[Boltzmann transport at a constant relaxation time (r2SCAN's bands fitted to HSE06's, with spin-orbit coupling)] antiperovskite SnBa3O: Fermi surface complexity factor at room temperature for a hole concentration of 10²⁰ cm⁻³ = 2.0
[r2SCAN meta-GGA] CaScTe2 [P-3m1]: maximum local magnetic moment = 0.53 μ_B, spontaneous magnetization = 0.00 T, absolute spin polarisation at the Fermi level = 0.00 %, magnetic energy difference ΔE = E_other − EFM (lowest-energy other order) = -12.7 meV per magnetic atom
[Kwant, on bands from HSE06 with spin-orbit coupling] tetragonal Be2CuAg3Si2Se8 [P-4], donors: 10, acceptors: 10, bias: 0.3: tunnel current density J_tun at a reverse voltage of 0.3 V = 2.5 log₁₀ of A/cm², area-specific tunnel resistance at V = 0 = -2.3 log₁₀ of Ω cm², J_peak (forward tunnelling) = 0.8 log₁₀ of A/cm²
[strained cells' stresses (r2SCAN+rVV10)] monoclinic InRbSb4 [C2], temperature: 600, bands: hse06, carriers: electrons, doping: 19: longitudinal elastic modulus (AMSET input) = 31 GPa
[r2SCAN, intrinsic part, bands filled at 300 K] rhombohedral Bi2SbAs [R3m]: r2SCAN SHC = 576 ħ/e S/cm, r2SCAN spin Hall conductivity with spin polarization parallel to the spin current = 376 ħ/e S/cm
[r2SCAN meta-GGA] orthorhombic Si2ON2 [Imm2]: magnetization M = 0.00 μB per atom
[r2SCANh] orthorhombic Ta6BaO16 [Amm2] (remark: without LO-TO splitting): top zone-centre optical mode = 908 1/cm
[r2SCAN meta-GGA] tetragonal Zn4Cu9Sr [I4/mcm]: ρ(300 K) for 8 nm × 8 nm wire from r2SCAN = 18.0 μΩ-cm
[Boltzmann equation in the hybrid HSE06] triclinic WSn4O11 [P-1], temperature: 300: orientationally averaged κph at room temperature from the BTE with HSE06 force constants = 14.02 W/(m·K), lattice thermal conductivity along the least conductive direction at room temperature (BTE, HSE06) = 9.26 W/(m·K), anisotropy factor κ_lat(max)/κ_lat(min) at room temperature from the BTE with the HSE06 hybrid functional = 1.87, average phonon broadening relative to mode frequency at room temperature from the BTE with the HSE06 hybrid functional = 0.89 %, κC/(κP + κC) at room temperature (phonon BTE, HSE06) = 3.25 %
[r2SCAN+rVV10] orthorhombic SrCN2 [Pnnm]: B0 = 63 GPa
[r2SCAN meta-GGA] monoclinic RhFe3YAs12 [P2/c]: formation energy from the elements = -0.38 eV per atom
[DFT (PBEsol)] trigonal Ca12N [P-3m1]: shear elastic modulus = 10 GPa, elastic modulus = 26 GPa
[r2SCAN+rVV10] rhombohedral PbTl2S2 [R-3m]: mean atomic volume = 28.4 Å³ per atom
[r2SCAN+rVV10] (BF3)(PF3) [P1], (1-11) surface: surface energy per unit area = 0.10 J m⁻²
[anisotropic Eliashberg theory in r2SCAN] hexagonal NbZr2C3 [P6_3/mmc], spin-orbit: if heavy: superconducting transition temperature from anisotropic Eliashberg theory in r2SCAN, including any correction for spin-orbit coupling = 30.6 K
[r2SCAN meta-GGA] tetragonal BeMg2Si3P6 [I-42d]: B0 = 84 GPa
[r2SCAN with the coupling to phonons] tetragonal SnP [I4mm]: electronic heat capacity coefficient γel (r2SCAN functional) = 1.58 mJ/(mol K²)
[Boltzmann equation in PET-MAD, on a structure that the potential relaxed and DFT didn't] monoclinic Zn2HgK2SiTe6 [C2/c], temperature: 300: mean LTC at room temperature (phonon Boltzmann equation, machine-learned force field) = 0.30 W/(m·K), lattice contribution to the thermal conductivity at room temperature, maximum over all directions (Boltzmann transport, machine-learnt potential) = 0.35 W/(m·K), smallest principal value of the MLIP-based BTE lattice thermal conductivity tensor at room temperature = 0.21 W/(m·K), ratio of maximum to minimum directional lattice thermal conductivity at room temperature from the Boltzmann transport equation with a machine learning interatomic potential = 1.69, orientation-averaged phonon thermal conductivity at room temperature excluding phonon-isotope scattering (BTE with MLIP force constants) = 0.31 W/(m·K), MLIP-predicted mean relative line width of the phonon modes at room temperature from the Peierls-Boltzmann equation = 5.71 %
[the Boltzmann equation for a metal (on r2SCAN's electron-phonon coupling, with PBEsol's spin-orbit correction)] monoclinic Au3Pd2 [C2/m], spin-orbit: if heavy: ρph(300 K) from r2SCAN with any SOC correction = 2.90 μΩ-cm, minimum over directions of the phonon-limited resistivity ρ at room temperature (r2SCAN, with SOC correction if any) = 2.41 μΩ-cm, ρ_max/ρ_min over directions (r2SCAN, SOC-corrected where applicable) = 1.38, electronic mean free path ℓ at room temperature from r²SCAN, with any spin–orbit coupling correction included = 48.1 nm, r2SCAN Drude scattering time τ of electrons at room temperature, including any SOC correction = 56.0 fs, r2SCAN resistivity of a square wire of width 8 nm at room temperature, including any spin-orbit correction = 15.9 μΩ-cm
[r2SCAN meta-GGA] (20-21)-oriented hexagonal NbTi2 surface [P6/mmm]: surface energy per unit area = 2.09 J m⁻²
[r2SCAN meta-GGA] rhombohedral BaHfB2O6 [R-3]: density = 5.53 g/cm³, energy above the convex hull of competing phases = -38 meV/atom, cohesive energy = 6.99 eV per atom
[r2SCAN+D3] Ti2N [R-3m]: mean atomic volume = 12.2 Å³ per atom; vs observed: Ti2N (I41/amd): volume 12.58 Å³/atom (diffraction)
[r2SCAN+rVV10] monoclinic Bi5Rb11O12 [Cm]: magnetization M = 0.00 μB per atom
[r2SCAN meta-GGA] Pr4TmPb3Ge [Cmc21]: α²F-weighted log-average phonon energy from r2SCAN = 8.3 meV, λL (clean limit, r2SCAN) = 111 nm, r2SCAN superconducting coherence length in the clean limit = 2143 nm, λep⟨(ħω)²⟩ = 45 meV²
[HSEsol] BaYTa2N5 [P4/mmm]: density = 8.92 g/cm³, energy above the convex hull of competing phases = -8 meV/atom
[r2SCAN meta-GGA] (001)-oriented tetragonal Pb4GaIn5 surface [P4/m]: surface energy per unit area = 0.32 J m⁻²
[Boltzmann equation in PET-MAD, on a structure that the potential relaxed and DFT didn't] cubic ZnLi2F4 [Fd-3m], temperature: 300: mean LTC at room temperature (phonon Boltzmann equation, machine-learned force field) = 3.08 W/(m·K), lattice contribution to the thermal conductivity at room temperature, maximum over all directions (Boltzmann transport, machine-learnt potential) = 3.08 W/(m·K), smallest principal value of the MLIP-based BTE lattice thermal conductivity tensor at room temperature = 3.08 W/(m·K), ratio of maximum to minimum directional lattice thermal conductivity at room temperature from the Boltzmann transport equation with a machine learning interatomic potential = 1.00, orientation-averaged phonon thermal conductivity at room temperature excluding phonon-isotope scattering (BTE with MLIP force constants) = 3.10 W/(m·K), MLIP-predicted mean relative line width of the phonon modes at room temperature from the Peierls-Boltzmann equation = 7.00 %
[r2SCAN meta-GGA] trigonal AlZnCaGe2 [P3m1]: formation energy from the elements = -0.37 eV per atom
[r2SCAN meta-GGA] RaNbO3 [P63/mmc]: B0 = 129 GPa
[r2SCAN meta-GGA] tetragonal Zn2La3N3 [I4/mmm]: plasma frequency anisotropy ωp,mid/ωp,max along the principal axes = 1, flat-surface absorptance averaged over the solar spectrum = 60 %, visible light transmittance of a film 10 nm thick = 52 %, −ε′/ε″ (633 nm) = 0.00, reflectivity at 633 nm = 37 %, ΔR between polarizations at 633 nm = 11 points
[HSE06 hybrid DFT] triclinic Al4Na2O7 [P-1]: computed electronic band gap = 5.72 eV
[r2SCAN, for the best-conducting or the mean polarisation] Cu5NiGa2S8 [P-42m]: lowest plasmon energy ħω_p (highest-conductivity or averaged polarization) = 1.93 eV